Within DFT (r2SCAN), the (11-20) WTaN2 surface (space group No. 187) (5.8 Å thick film) is found to have a work function Φ of 4.61 eV. Within rVV10, the (100) CrB-type CaSi surface (space group No. 63) (13.5 Å thick film) is found to have a work function Φ of 3.67 eV. An ultrathin sheet of PtPdSTe (space group No. 160) (2-layer-thick film) was studied in DFT (LDA) (remark: doubtful), where its work function Φ equals 5.78 eV. the (11-20) CrAgSe2 surface (space group No. 160) (7.5 Å thick film) was studied in DFT (PBE), where its work function Φ equals 4.83 eV. the (11-20) WC-type VN surface (space group No. 187) (4.1 Å thick film) was studied in RPBE, where its work function Φ equals 3.85 eV. Measurements on VN (Fm-3m) find a work function of 3.56 eV. the (010) Sn2CuAu surface (space group No. 44) (15.7 Å thick film) was studied in DFT (r2SCAN), where its work function Φ equals 4.61 eV. the (010) In3Al2ScN6 surface (space group No. 12) (14.1 Å thick film) was studied in DFT (PBEsol), where its work function Φ equals 4.76 eV. Within rev-vdW-DF2, a sheet of graphite (C) (space group P63/mmc) (2 layers) (remark: doubtful) is found to have a work function Φ of 4.44 eV. When C (monolayer graphene, P63/mmc) is measured, the work function is 4.52 eV (monolayer, scanning Kelvin probe force microscopy). the (100) PtPd surface (space group No. 129) (5.5 Å thick film) was studied in DFT (PBE), where its work function Φ equals 5.16 eV. the (010) AlCu3 surface (space group No. 11) (6.7 Å thick film) was studied in DFT (r2SCAN), where its work function Φ equals 4.28 eV. Within DFT (PBEsol), the (11-20) ordered W0.5Mo0.5N surface (space group No. 156) (7.3 Å thick film) is found to have a work function Φ of 4.24 eV. Within DFT (LDA), the (010) surface of MnNiP (space group Pnma) (5.2 Å film) is found to have a work function Φ of 4.59 eV.